{"compound": "Ga₂AlP₃", "space_group": "#156", "system": "under uniaxial strain of -2.4% in the [11̄00] direction", "method": "DFT-r2SCAN", "calculated lowest direct bandgap [eV]": 2.361}
{"compound": "ScSbSeTe₂", "system": "two-dimensional (2D) nanosheet", "method": "DFT-HSE06", "calculated lowest direct bandgap [eV]": 1.595}
{"compound": "TiGe", "space_group": "F-43m", "system": "on the lattice of SnGe", "method": "HSEsol", "calculated lowest direct bandgap [eV]": 0.903}
{"compound": "cubic NaTaO₃", "space_group": "#221", "method": "DFT-r2SCAN", "calculated lowest direct bandgap [eV]": 3.569, "measured": "NaTaO3 (perovskite, Pnma): band gap = 4.0 eV (approximate)"}
{"compound": "GaN", "method": "DFT-PBE", "calculated lowest direct bandgap [eV]": 1.744, "measured": "band gap = 3.4 eV (hexagonal)"}
{"compound": "rock-salt BaTe", "space_group": "Fm-3m", "system": "+1.2% uniaxial strain along [001]", "method": "DFT-HSE06", "calculated lowest direct bandgap [eV]": 2.556}
{"compound": "InAlPAs", "space_group": "#160", "system": "shear strain of +6.75% between the [11̄00] and [0001] directions", "method": "GW (G0W0@PBE)", "calculated lowest direct bandgap [eV]": 1.230}
{"compound": "HCdOF", "space_group": "#186", "method": "HSE06@PBE", "calculated lowest direct bandgap [eV]": 3.819}
{"compound": "Cs2Ag4Cl4IBr", "space_group": "Pm", "system": "-2.4% uniaxial strain along [001]", "method": "BLYP", "calculated lowest direct bandgap [eV]": 2.158}
{"compound": "In₂GaSe₂S", "space_group": "#8", "system": "(100) biaxial strain, ε = +2.4%", "method": "HSE06@PBE", "calculated lowest direct bandgap [eV]": 1.178}
{"compound": "rutile SnO₂", "space_group": "#136", "system": "under uniaxial strain of -2% in the [100] direction", "method": "HSE06@PBE", "calculated lowest direct bandgap [eV]": 2.765, "measured": "unstrained SnO2 (P42/mnm): band gap = 3.6 eV (300 K, optical)"}
{"compound": "GaInN₂", "space_group": "#156", "method": "GW (G0W0@PBE)", "calculated lowest direct bandgap [eV]": 0.902, "measured": "In0.5Ga0.5N (alloy, wurtzite, P63mc): band gap = 1.75 eV (film, 295 K, optical absorption)"}